DFT results

When As substituting for Se in Ga₂TeSe (R3m, No. 160) (under -0.5% of biaxial strain in the (0001) plane (on the ordered crystal's own axes), 7.69% As) is calculated with PBE+D3(BJ), the lattice constant a is 3.919 Å, the lattice constant c is 24.08 Å, the mean distance from the doped site to its 3 nearest neighbours is 2.468 Å and the change in volume per atom is -1.266 %.
When TaWO₄ (P4̄2₁m, No. 113) is calculated with SevenNet-l3i5 (machine-learned potential) (remark: doubtful: it relaxed to a cell whose proportions differ from the given one's by over 8%), the bulk modulus is 212 GPa.
We ran SevenNet-0 (machine-learned potential) on Pb₅Se₂Te₃ (010) (C2/m, No. 12) (9.5 Å film) and found that its surface energy is 0.15 J/m2.
When In₃PAsSb (010) (Cm, No. 8) (6.5 Å film) is calculated with LDA (remark: doubtful: it includes the strain energy of another functional's geometry), the surface energy is 0.65 J/m2.
We ran PBE+D3(BJ) on a freestanding sheet of MoSeTe (P2₁/m, No. 11) (1 layer) and found that its work function is 4.62 eV.
We ran LDA on a freestanding sheet of BiSb₃Te₆ (Cm, No. 8) (2 layers) and found that its ionization energy is 4.81 eV.
We ran r²SCAN+D3(BJ)-ATM on ScCu₃In₂O₆ (010) (C2/m, No. 12) (14.8 Å film) and found that its electron affinity is 3.43 eV.
When a neutral N vacancy in ZrNbCN (P4/mmm, No. 123) (32-atom cell) is calculated with r2SCAN, the density of states within about 0.4 eV of the Fermi level is 0.367 states/eV per atom.
Experiment gives undoped ZnS (phase not stated) a band gap of 3.54 eV (298 K). We ran PBE on P substituting for S in zinc sulphide (I4̄m2, No. 119) (under -1% of biaxial strain in the (001) plane, 25% P) and found that its calculated widest gap near the Fermi level is 2.105 eV and its calculated gap between filled and empty levels is 0.000 eV.
When a neutral Mg vacancy in MgZnSiO4 (Imma) (28-atom cell) is calculated with PBEsol (remark: doubtful: the moment doesn't fit the electron count, so bands are partly filled on this k-mesh), the net spin moment of the cell is 1.336 μB and the largest spin moment on one atom is 0.124 μB.
We ran PBE on InPb₄Te₅ (I4/mmm, No. 139) and found that its density of states within about 0.2 eV of the Fermi level is 0.159 states/eV per atom.
When Ni substituting for Ti (site 1 of 2) in BaSr₂Ti₃O₉ (P3̄m1, No. 164) (16.7% Ni) is calculated with PBE, the lattice constant a is 5.591 Å, the lattice constant c is 6.827 Å, the mean distance from the doped site to its 6 nearest neighbours is 1.933 Å and the change in volume per atom is -1.763 %.
We ran PBE on a neutral Pt vacancy in PtTe (R3̄m, No. 166) (28-atom cell, Te-rich) and found that its defect formation energy is 1.14 eV.
When Ga substituting for Hf (site 1 of 2) in FeNiHf₂O₆ (R3, No. 146) (25% Ga) is calculated with PBEsol, the lattice constant a is 5.188 Å, the lattice constant c is 13.61 Å, the mean distance from the doped site to its 6 nearest neighbours is 2.032 Å and the change in volume per atom is -5.499 %.
We ran AM05 on a neutral Ge-on-Si antisite in Y₂GeSiO₇ (Cm, No. 8) (55-atom cell, from the pure elements) (remark: doubtful: it includes the strain energy of another functional's geometry) and found that its defect formation energy is 3.69 eV.
When a neutral Ga-on-Al antisite (site 1 of 2) in GaAlP₂ (R3m, No. 160) (under -2.4% of biaxial strain in the (0001) plane ({111} on the underlying cubic axes), 32-atom cell, from the pure elements) is calculated with PBEsol, the defect formation energy is 0.34 eV.
In the lab, CrB4 (Immm) shows a volume of 7.45 Å³/atom (diffraction). When chromium tetraboride (Immm, No. 71) is calculated with SevenNet-l3i5 (machine-learned potential), the volume is 7.4 Å³/atom.
We ran LDA on Sn₂Mo₂Se₇S (Pm, No. 6) (remark: doubtful: it includes the strain energy of another functional's geometry) and found that its energy of mixing from SnMoSe4 and SnMoS4 in the P21/m structure is 19.99 meV/atom.
We ran PBE+D3(BJ) on P substituting for S (next to 3 Zr) in ZrMoS₄ (P6̄m2, No. 187) (under -1.6% of biaxial strain in the (0001) plane, 1 in 16) and found that its substitution energy is 2.49 eV.
When zinc-blende hafnium monocarbide (110) (3.5 Å film) is calculated with PBEsol, the mean distance to the nearest neighbour is 2.052 Å, the distance between the film's outermost nuclei is 1.589 Å and the shortest distance between two atoms is 2.052 Å.
We ran PBE on W₂MoN₃ (101̄0) (P6̄2m, No. 189) (12.9 Å film) and found that its mean distance to the nearest neighbour is 2.149 Å, its distance between the film's outermost nuclei is 11.39 Å and its shortest distance between two atoms is 2.074 Å.
When KNaI₂ (112̄0) (R3̄m, No. 166) (4.7 Å film) is calculated with LDA, the surface energy is 0.27 J/m2.
As measured, ZrO2 (P21/c) has a formation enthalpy of -1100.6 kJ/mol (monoclinic, 298 K). We ran SevenNet-l3i5+D3(BJ) (machine-learned potential) on monoclinic zirconium dioxide (P2₁/c, No. 14) and found that its energy of formation is -3.41 eV/atom.
When MgCd₂Zn₂Te₅ (R3m, No. 160) is calculated with r²SCAN+D3(BJ), the mean electron mass is 0.12 m_e.